First-principles data

At the MACE-MPA-0 (machine-learned potential) level, Hf3MoAl2 (space group #164) shows a lowest q = 0 optical phonon frequency ν_opt (minus sign if imaginary) of 86.10 cm^-1.

At the HSE06 level, NbPtAg4 (space group #216) shows a near-Fermi-level density of states (DOS, window half-width ≈ 0.2 eV) of 0.544 states/eV per atom.

According to TASK, Sr2CdAsSb (space group #36) has a computed smallest direct gap of 1.336 eV.

According to LDA, Li4Sr3SnGeN6 (space group #8) (remark: doubtful: it includes the strain energy of another functional's geometry) has a formation energy per atom of -0.75 eV per atom.

According to PET-MAD-S 1.6 (machine-learned potential), NaZnSb (space group #187) has an average volume per atom of 27.1 A^3/atom. Experiment gives NaZnSb (P4/nmm) a volume of 24.61 Å³/atom (diffraction).

At the PET-MAD-S 1.6 (machine-learned potential) level, MgScPtZn (space group F-43m) shows a B_0 of 97 GPa.

According to HSE06, NbCoNiAl (space group #216) (pressurized to 3 GPa) (remark: doubtful) has a lowest q = 0 optical phonon frequency ν_opt (minus sign if imaginary) of 200.5 cm^-1.

At the PBEsol level, LaInAlGe2 (space group P3m1) shows a lowest q = 0 optical phonon frequency ν_opt (minus sign if imaginary) of 79.48 cm^-1, a basal-plane resistivity due to electron-phonon scattering at 300 K of 26.46 μΩ cm, a 300 K lattice-scattering resistivity along c of 198.3 μΩ cm, an electron-phonon coupling parameter of 0.454 and a mean free path l_e of conduction electrons at 300 K of 5.706 nm.

At the r2SCAN+rVV10 level, MnAsS4 (space group C2/m) shows a near-Fermi-level density of states (DOS, window half-width ≈ 0.2 eV) of 0.164 states/eV per atom, a spin polarization P close to the Fermi level of -10.23 % and a maximum site-projected spin moment of 2.802 μ_B.

According to PET-OMat-S (machine-learned potential), TiAuIn2 (space group #123) (-1.2% strain applied along the [001] axis) has a lowest q = 0 optical phonon frequency ν_opt (minus sign if imaginary) of 51.59 cm^-1.

According to PBEsol, ordered Ti2Ge0.5Si0.5 (space group #97) has an average volume per atom of 15.5 A^3/atom.

At the PBEsol level, ordered Cd0.4Hg0.6Te (space group #160) (-3% biaxial strain parallel to (0001), zero out-of-plane strain) shows an energy relative to the unstrained structure of 20.16 meV/atom and an average in-plane stress (tensile positive) of -3.341 GPa.

According to LDA, Ge2SSe3 (space group C2) has a lowest q = 0 optical phonon frequency ν_opt (minus sign if imaginary) of 48.24 cm^-1.

According to PET-OMat-S (machine-learned potential), Cd3Y6Al2In (space group #71) has a lowest q = 0 optical phonon frequency ν_opt (minus sign if imaginary) of 41.60 cm^-1.

At the TASK level, BTe (space group #42) shows a computed smallest direct gap of 3.044 eV.

According to HSE06+BSE, RbK2ReO4 (space group #82) (+1.6% (001) biaxial strain) has an electron–hole binding energy of the lowest direct excitonic state of 2.716 eV.

At the r2SCAN level, ordered Ba0.5Sr0.5Zn2 (space group #71) shows a formation energy per atom of -0.22 eV per atom.

At the r2SCAN level, BiOF (space group #166) (remark: without LO-TO splitting) shows an ω_max(Γ) of 496 cm^-1.

At the r2SCAN level, PbHfO3 (space group #46) shows an average volume per atom of 15.2 A^3/atom. As measured, PbHfO3 (Pbam) has a volume of 13.97 Å³/atom (diffraction).

At the HSE06 level, TiRu2CN2 (space group #8) (fixed TiMo2CN2 cell) shows a computed energy band gap of 0.00 eV.

At the r2SCAN level, Cu3Co (space group R-3m) shows a lowest q = 0 optical phonon frequency ν_opt (minus sign if imaginary) of 48.63 cm^-1.

According to PBEsol, VMoF6 (space group #148) (+0.75% strain applied along the [11-20] axis) has a maximum site-projected spin moment of 1.853 μ_B, an energy relative to the unstrained structure of 0.069 meV/atom and a uniaxial stress (+ tensile, − compressive) of 0.227 GPa.

At the HSE06 level, Cu5Ge (space group R32) (+2.4% biaxial strain in the (0001) plane) shows a lowest q = 0 optical phonon frequency ν_opt (minus sign if imaginary) of 99.26 cm^-1.

According to PBEsol, SrAuLiSi2 (space group I-4m2) (remark: without LO-TO splitting) has an ω_max(Γ) of 403 cm^-1.

According to HSE06, BaGa2Se2Te2 (space group #66) has a formation energy per atom of -1.09 eV per atom.

At the r2SCAN level, Ruddlesden–Popper K2SrTa2O7 (pressurized to 9 GPa) shows a static dielectric constant of 28.1.

At the PBEsol level, Sc4Ti4SiGe3 (space group #107) shows a formation energy per atom of -0.77 eV per atom.

At the PET-MAD-S 1.6 (machine-learned potential) level, CaHfF6 (space group Fm-3m) shows an average volume per atom of 19.2 A^3/atom.

At the r2SCAN level, AgCuNi2O4 (space group #187) shows an aggregate shear-wave velocity V_S of 2.175 km/s and an elastic Debye temperature θ_D of 332.0 K.

At the rVV10 level, TlSnI3 (space group #148) (remark: doubtful) shows an electron effective mass of 0.53 m₀.

At the r2SCAN level, Fe6Ni3Si2Ge (space group #44) shows a mean interatomic distance between silicon and its 8 nearest neighbouring atoms of 2.438 Å.

According to r2SCAN, MgBe3Se3Te (space group Pmm2) (remark: without LO-TO splitting) has an ω_max(Γ) of 554 cm^-1.